formula & space group & case & experimental value & theory & theoretical band gap E$_g$ [eV] \\
\hline
α-gallium telluride & - & ultrathin sheet, 1 layer thick & GaTe (C2/m): band gap 1.67 eV (nanostructure, 4 layers, room-temperature photoluminescence peak) & PBEsol+D3 & 1.5 \\
monoclinic PbSnZn$_2$As$_2$Sb$_2$ & C2, #5 & - & - & r2SCAN+D3(BJ) & 0.0 \\